Computed values

Task: estimate the DFT-PBEsol result for tetragonal Be1 S5 Zn4 (I-4m2) (biaxial ε∥ = +2.4%, (001) plane) (remark: without LO-TO splitting).
Answer: highest-frequency Γ mode without LO–TO splitting 536 cm^-1

Task: estimate the SevenNet-0 (machine-learned potential) result for tetragonal Co1 N1 Zn3 (P4/mmm) (remark: without LO-TO splitting).
Answer: highest-frequency Γ mode without LO–TO splitting 664 cm^-1

Q: What does r2SCAN+D3(BJ) give for orthorhombic Cl4 Hg1 Na2 (Cmmm) (remark: without LO-TO splitting)?
A: The highest-frequency Γ mode without LO–TO splitting is 218 cm^-1.

Task: estimate the DFT-PBEsol result for LaAuO2 (R-3m) (remark: without LO-TO splitting).
Answer: highest-frequency Γ mode without LO–TO splitting 642 cm^-1

When unstrained BaO2 (I4/mmm) is measured, the highest zone-centre phonon is 843 cm⁻¹ (powder, Raman).
Q: What does DFT-PBEsol give for tetragonal BaO₂ (biaxial ε∥ = -4.5%, (110) plane) (remark: without LO-TO splitting)?
A: The highest-frequency Γ mode without LO–TO splitting is 958 cm^-1.

Task: estimate the DFT-HSE06 result for cubic Bi1 Co4 In4 Sb3 (P-43m) (remark: without LO-TO splitting).
Answer: highest-frequency Γ mode without LO–TO splitting 197 cm^-1

Task: estimate the PET-MAD-S 1.6+D3(BJ) (machine-learned potential) result for ZnAsS3 (C2/m) (+1% biaxial strain in the (001) plane) (remark: without LO-TO splitting).
Answer: highest-frequency Γ mode without LO–TO splitting 418 cm^-1

Q: What does DFT-PBEsol give for rhombohedral Ba1 Si1 Zn3 (R3m) (remark: without LO-TO splitting)?
A: The highest-frequency Γ mode without LO–TO splitting is 268 cm^-1.

Q: What does DFT (LDA) give for hexagonal Bi1 Li1 Sr1 (P6₃/mmc) (remark: without LO-TO splitting)?
A: The highest-frequency Γ mode without LO–TO splitting is 364 cm^-1.

Task: estimate the PET-OMat-S (machine-learned potential) result for trigonal I1 P1 Sr2 (P-3m1) (remark: without LO-TO splitting).
Answer: highest-frequency Γ mode without LO–TO splitting 232 cm^-1

Task: estimate the DFT-PBEsol result for tetragonal Ag2 Ca1 Ga1 S4 (I-42m) (remark: without LO-TO splitting).
Answer: highest-frequency Γ mode without LO–TO splitting 346 cm^-1

Task: estimate the PET-MAD-S 1.6 (machine-learned potential) result for trigonal Bi2 Cs1 Li5 (P3m1) (remark: without LO-TO splitting).
Answer: highest-frequency Γ mode without LO–TO splitting 421 cm^-1